Calculated properties

r²SCAN predicts that a Ga atom (bonded to 4 O; 3.65 Å from the defect) at interstitial H (charge -1; as a hydroxyl; nearest metals In at 2.8 Å, In at 2.8 Å, In at 2.9 Å, In at 3.0 Å and In at 3.1 Å) in non-crystalline In–Ga–Zn oxide with [In]:[Ga]:[Zn] = 2:1:1 (remark: not checked against measurements; a learned potential made the glass; it may ionize in a larger cell; metals trap two of the electrons, and in HSE06 such forms are almost never as stable as charge +1; includes a lasting rearrangement of the glass; without the cell's charged background, about 0.2 eV higher per unit of positive charge; with the core hole its sign may differ) has a Ga 1s XPS binding energy shift (initial-state approximation) referenced to the mean of all Ga sites in the defect-free film of -0.20 eV and an initial-state Ga 1s core-level shift (CLS) from the same atom's binding energy in the pristine structure of -0.11 eV.
HSE06 on r2SCAN+rVV10 geometries gives wurtzite Al0.83Sc0.17N with compensating vacancies on 2.08% of the cation sites and compensating vacancies on 2.08% of the N sites (stress-free, one quasi-random Al39Sc8N47 cell, lowest unconstrained path found for polarization reversal in 48 formula units) a calculated bandgap energy (at the transition state) of 2.22 eV.
ωB97M-V/SMD//B3LYP-D4 gives the Hf-O bond-breaking reaction in aqueous etching of Hf silicate by the F⁻ ion (cluster model Hf(OH)3-OSi(OH)3) (3 extra explicit H2O, [etchant] = 1 M, incoming ligand coordinates to the metal first) (remark: this method missed its lab check; includes the metal's uptake of water; the metal may hold too few waters; forms with a further bridge, which can be much lower, were left out) an electronic energy of the reactant complex relative to the isolated reactants of -120.0 kJ/mol, an electronic energy of the first transition state (Hf-F bond formation) relative to the separated reactants of -102.6 kJ/mol, an electronic energy change from the separated reactants to the first intermediate (metal bearing a new group other than water, bond still intact) of -174.5 kJ/mol, an Eel(TS2, 2 H transfers) − Eel(separated reactants) of -115.4 kJ/mol, an electronic energy ΔE of intermediate 2 measured from the isolated reactants, with the bond retained and a new non-aqua ligand on the metal of -136.8 kJ/mol and a third-step (Hf–O bond scission) transition-state electronic energy relative to the reactants at infinite separation of -116.2 kJ/mol.
r2SCAN+rVV10 predicts that bismuth-doped HfO2, monoclinic P21/c polymorph, 6.25% cation-site substitution, 1.56% of O sites vacant as compensation (fully relaxed, single Hf30Bi2O63 SQS) (remark: not checked against measurements) has a calculated bandgap energy (counting any defect levels) of 2.82 eV.
r²SCAN predicts that a Zn atom (bonded to 3 O at 1.84 to 1.97 Å) in a-InGaZnO4 (cooling rate 270 K/ps) (undefected host, quenched structure no. 3) (remark: such values missed their lab check; a learned potential made the glass) has a QCC C_Q for Zn-67 of 47.3 MHz and a η (EFG) of 0.44.
r2SCAN ΔSCF on r2SCAN+rVV10 geometries predicts that a surface O atom (bonded to H and Al, and to Si of the adsorbate; 0.2 Å below the adsorbate-free surface's top heavy atom) beside intact adsorbed SiF4 on amorphous Al2O3 with 7.2 OH per nm² (coverage 0.90 per nm²) (remark: its lab check passed, but had no case like this; one small patch, and a learned potential made the glass; the surface is metastable, as it has a lower form; a bond of the surface opens) has an O 1s BE (vs. E_vac of the adsorbate-free surface, one-point calibration to experiment) of 539.45 eV, an O 1s CLS relative to the substrate component of 3.42 eV, an initial-state contribution to the O 1s core-level shift relative to the substrate peak of 2.31 eV and an O 1s core-level shift from the substrate line (final-state part only) of 1.11 eV.
RPBE on r2SCAN geometries predicts that the coherent twin boundary on (111) in cubic Al3Sc (Pm-3m) (εxx = εyy = −2%, with x and y in the plane) (remark: not checked against measurements) has a fault energy per unit area of 95.3 mJ/m².
r2SCAN+rVV10 gives the reaction [CH3O3S]* + MoCl5 → Cl* + [CH3O3S]MoCl4 at a full inhibitor layer of methanesulfonic acid (bound by MeSO3H + NH2* → CH3SO3* + NH3; 3.4 per nm²), less one molecule per cell, on a-Si3N4 slab terminated by NH2 (4.3 nm⁻²) and NH (4.3 nm⁻²) (supercell area of 1.16 nm²) (remark: not checked against measurements; its edge-sharing tetrahedra may be unusually reactive; one patch of a glass that a learned potential made; the slab has a lower form) a ΔEr for forming the adsorbed products from the non-interacting reactants of -0.11 eV and an energy of the separated products relative to the separated reactants of 0.41 eV.
rev-vdW-DF2 predicts that NH3 overlayer on δ-Ni2Si(100) with Ni termination (Miller indices for b < a < c) (A = 1.05 nm²) (remark: not checked against measurements; the program warned about an electronic state) has a coverage-averaged adsorption energy at 7.6/nm², per adsorbate, negative when stable of -0.59 eV.
r2SCAN with HSE06 band edges gives Co_i in α-Ga2O3 (remark: a lower state may be missing) a zero-phonon line (ZPL) for hole capture at q = +1 of 3.36 eV, a reorganization energy for hole capture by the q = +1 defect of 0.95 eV, an average vibrational quantum for hole capture by a center of charge +1 of 64 meV, a Huang–Rhys factor (lower bound) for hole capture in the +1 charge state of 14.8, a classical hole capture barrier (q = +1) of 1.52 eV and a PL band width W(300 K) for hole capture by the +1 state of 0.63 eV.
ωB97X-D3(BJ) predicts that the gas-phase reaction Al(CH3CH(CH3)O)(CH3)2 + HOSiH2OSiH2OH → Al(OSiH2OSiH2OH)(CH3)2 + CH3CH(CH3)OH (second reactant: a molecular model of a pair of neighbouring silanols; surface modeled: silica) has a H–O internuclear separation for the new bond in the second-listed product of 0.96 angstrom and a Mayer bond order of the new H-O bond in the second product of 0.98.
harmonic transition-state theory on r2SCAN+rVV10//rev-vdW-DF2 predicts that Ru(PF3)5(a) → Ru(PF3)4(a) + PF3(a) on the ruthenium (0001) surface (remark: the same calculation in rev-vdW-DF2 missed its lab check on barriers; the saddle is mainly another motion than the bond's breaking) has a log10 of the forward rate constant in s⁻¹ at 200 °C of 9.8, a log10 of the forward rate constant in s⁻¹ at 300 °C of 10.0, a log10 of the forward rate constant in s⁻¹ at 400 °C of 10.2, a log10 of the site-normalized backward rate constant in s⁻¹ at unit coverages, 300 °C of -19.6 and a log10 of the reactive sticking probability at 300 °C of -1.5.
r2SCAN+rVV10//rev-vdW-DF2 gives cementite-type PPd3 (remark: not checked against measurements; counts from a falsely ferromagnetic state of an element) a formation energy from the elements (from solid Pd and black phosphorus) of -0.51 eV per atom.
HSE06 predicts that interstitial O near the a-Al2O3/a-InGaZnO4 interface (5.3 Å into the amorphous InGaZnO4 from interface 2, bonded to 1 Ga + 1 O + 1 Zn at charge +2, bonded to 1 Ga + 2 In at charge -2) (remark: one site in one model; not converged with the cell's size; its depth differs with its charge; this method missed its lab check) has a Hubbard U of the defect level, U_eff, with q = -1 as the middle charge state of -0.69 eV.
HSE06 on r2SCAN+rVV10 geometries gives Te-doped polar orthorhombic HfO2 (Pca2₁) with Te on 12.5% of cation sites (0 GPa, one Hf28Te4O64 quasirandom supercell, spatially uniform +P to −P switching, cross-plane oxygen motion through Pbcm) a calculated bandgap energy (at the transition state) of 4.50 eV.
rev-vdW-DF2//r2SCAN+rVV10 gives the etch step (*O)Si(CH3)3 + SF4(g) → (*O)SiF(CH3)2 + CH3(SF3)(g) (SF4 replacing CH3) on α-cristobalite SiO2(101) with surface densities of 2.4 × 10^14 cm⁻² OSiMe3 and 2.4 × 10^14 cm⁻² OH (cell area 1.63 nm²) (remark: not checked against measurements) an E_ads of the reactant prior to reaction (more negative = stronger binding) of -0.24 eV, a net reaction energy including product desorption, relative to the separated reactants of -1.90 eV, a best-site net reaction energy including product desorption, relative to the separated reactants of -2.18 eV and a ΔE_rxn (separated reactants → adsorbed products, before desorption) of -2.41 eV.
PBEsol with spin–orbit coupling + Boltzmann transport predicts that C40 TaSi2(0001) with a flat, clean surface ((1×1) surface cell) (remark: the same calculation in r2SCAN missed its lab check on pure metals) has a 1 - p (0 for a specular surface) of 0.088, a dρ/d(1/t) per surface in the thick-film limit, averaged over transport directions of 2.34 μΩ cm nm, a per-surface coefficient of the 1/thickness term in thick-film resistivity along the less resistive of two perpendicular surface axes of 2.23 μΩ cm nm, a surface-scattering resistivity contribution times thickness, per surface of a thick film, with current along the more resistive of two perpendicular in-plane directions of 2.45 μΩ cm nm, a pre-relaxation diffuseness 1 - p of electron scattering (0 if perfectly specular) of 0.082 and a resistivity size-effect coefficient per surface, Δρ × t, thick-film limit, diffuse limit (p = 0) of 26.49 μΩ cm nm.
GGA-PBEsol predicts that cleavage through a sheet of Sn on Co sites in the (0001) plane of hexagonal Co (P63/mmc) (Sn areal density 4.78 nm⁻², i.e. 1 per 4 in-plane primitive cells, uncharged cell, interlayer spacing 1.98 Å at the cut) has a rigid decohesion energy at an opening of 2.2 Å of 3.845 J m⁻² and an unrelaxed cleavage energy at full separation of 4.105 J m⁻².
r²SCAN gives alpha-MoSi2 (I4/mmm) a lattice parameter along the a axis of 3.202 angstrom and a lattice constant c of 7.818 angstrom. As measured, it has a = 3.2, c = 7.86 Å (C11b).
rev-vdW-DF2//r2SCAN+rVV10 predicts that the reaction RuCpEt(CO)2 → C9H9O2Ru* + H* (by C-H scission; RuCpEt(CO)2 = dicarbonyl(cyclopentadienyl)(ethyl)ruthenium) on clean C54-TiSi2(001) surface (supercell area of 1.57 nm²) (remark: r2SCAN+rVV10 missed its lab check on barriers; the slab has a lower form) has an apparent barrier (transition state vs. separated reactants) of -1.84 eV.
GGA-PBEsol predicts that hexagonal NRe3 (P-6m2) has a lattice parameter along the a axis of 2.803 angstrom and a lattice constant c of 7.108 angstrom. Experiment gives NRe3 (P-6m2) a = 2.811, c = 7.154 Å.
RPBE on r2SCAN geometries gives Ni on W's site in WN (Pm-3m) (rich limits set by the pure elements or spontaneous vacancies, ignoring other compounds) (remark: not checked against measurements) an E_sol(Ni), W-rich, μ_Ni = E_bulk(Ni) of 2.31 eV and an E_sol(Ni), N-rich, μ_Ni = E_bulk(Ni) of 1.84 eV.
BEEF-vdW on rev-vdW-DF2 geometries gives an ordered monolayer of the sulfonic acid C12H26O3S (R-SO3H → RSO3* + H*, R = dodecyl, H* on a surface anion) on bare (-111)-oriented monoclinic ZrO2 surface (2-molecule cell, 4.51 molecules/nm²) (remark: this kind of calculation missed its lab check; such changes were mostly too negative) a work function change upon coating (vacuum level shift, no band bending) of -0.31 eV.
PBE0-D3(BJ)//ωB97X-D3(BJ) predicts that the gas-phase dissociative electron attachment e⁻ + Rh(Me-amd) → Rh⁻ + Me-amd (Me-amd: N,N'-dimethylacetamidinato) (remark: not checked against measurements; a ground state's spin is unsure; an atom's spin-orbit lowering may be too small) has a thermochemical onset at 0 K of 1.83 eV.